First-principles data

HSE06 predicts that layered LiNbO2 (+1.5% uniaxial deformation along [1-100]) has a computed minimum direct band gap of 2.288 eV, a direction-averaged hole mass m_h (harmonic mean) of 0.619 m0, an elastic strain energy of 2.376 meV per atom and a uniaxial stress (tension positive) of 6.181 GPa.

r²SCAN-L predicts that khatyrkite (Al2Cu) has an average volume per atom of 14 Å3/atom. When it is measured, the volume is 14.96 Å³/atom (diffraction).

HSE06+D3 predicts that rhombohedral COTe (space group No. 160) has an average volume per atom of 30 Å3/atom.

PBEsol predicts that PtI2Br (space group C2/c) (remark: doubtful: it relaxed to a cell whose proportions differ from the given one's by over 8%) has an average volume per atom of 31 Å3/atom.

r²SCAN gives K2NiF4-type Ca2GeO4 (space group No. 139) (-0.75% (001) biaxial strain) a computed minimum direct band gap of 4.519 eV.

r²SCAN+rVV10 predicts that Ge3Sc2Se3Te3 (space group R3m) has a DOS near E_F (about ±0.4 eV) of 0.203 states/eV per atom.

PBEsol predicts that rhombohedral Pb5SnZnSe7 (space group No. 160) (+2% uniaxial deformation along [0001]) has an elastic strain energy of 1.475 meV per atom and a uniaxial stress (tension positive) of 0.918 GPa.

HSE06 predicts that Cs2MnF6 (space group P-3m1) (+1% biaxial strain in the (0001) plane) has a max. atomic spin moment m_s of 2.887 μB.

HSE06 predicts that LiNbRuSi (space group F-43m) has a computed electronic band gap of 0.9 eV.

BLYP predicts that NaWF6 (space group Fm-3m) (remark: doubtful: it includes the strain energy of another functional's geometry) has a formation enthalpy of -2.9 eV/atom. In experiments on NaWF6 (phase not stated), the formation enthalpy is -2211 kJ/mol (single crystal).

HSE06 predicts that monoclinic LiGaSTe (space group No. 9) has a Debye temperature derived from elastic moduli of 248.5 K.

PBEsol gives monoclinic SnNb2O6 (space group No. 15) an onset energy of strong light absorption (abs. coeff. 10/μm) of 2.230 eV, a 589 nm reflectivity of 26.07 %, a real part of the complex refractive index at 589 nm of 3.018, an extinction coefficient at 589 nm of 0.431, a real part of the complex refractive index at 193 nm of 1.665 and an extinction coefficient at 193 nm of 1.435.

LDA+U gives monoclinic BaSnTi2O6 (space group No. 8) a CBM effective mass of 0.98 m0.

rev-vdW-DF2 predicts that cubic VCu3 (space group No. 225) has a DOS near E_F (about ±0.2 eV) of 0.571 states/eV per atom and a mean Fermi velocity ⟨v_F⟩ of 2.757 10⁵ m/s.

r²SCAN+rVV10 predicts that NiTa2Cl12 (space group P-1) (remark: doubtful) has a CBM effective mass of 3.94 m0.

PET-MAD-S 1.6+D3(BJ) (machine-learned potential) gives cubic ScGaBr6 (space group No. 225) a formation enthalpy of -1.3 eV/atom.